Simulation summary

## sodium manganese fluoride (NaMnF4) (P2_1/c), (001) slab, d_slab = 11.2 Å
PBE results
surface formation energy: 0.24 J m-2

## In2NAs (Pmn21), (100) surface, 3.9 Å film
r2SCAN results
surface formation energy: 0.41 J m-2

## aluminium phosphide (AlP) (R-3m)
HSE06 results
calculated band gap Eg: 1.34 eV
experimental value: AlP (phase not stated): band gap = 2.45 eV (approximate)

## Ir2B3 (C2/m), (100) surface, 10.5 Å film
PET-MAD-S 1.6 (machine-learned potential) results
surface formation energy: 1.39 J m-2

## HfTe5 (Cmcm)
r2SCAN+D3(BJ) results
mean atomic volume: 33.4 Å3/atom
experimental value: volume = 32.95 Å³/atom (diffraction)

## CuCrS2 (R3m), under +3% of biaxial strain in the (0001) plane
LDA results
highest spin moment of any atom: 2.798 μB
experimental value: unstrained CuCrS2 (R3m): ordered moment = 2.37 μB (for Cr, by neutron diffraction)

## Ge3Si (Cm), Bi substituting for Ge (site 9 of 9), 1 in 27
r2SCAN results
lattice parameter a: 14.80 Å
b-axis lattice constant: 3.989 Å
c-axis lattice parameter: 9.510 Å
⟨dNN⟩ (dopant site, 4-fold coordination): 2.694 Å
volume change per atom: 2.709 %

## Al2 As3 Ga2 P1 (P1)
PBE results
lattice parameter a: 4.018 Å
b-axis lattice constant: 6.955 Å
c-axis lattice parameter: 6.958 Å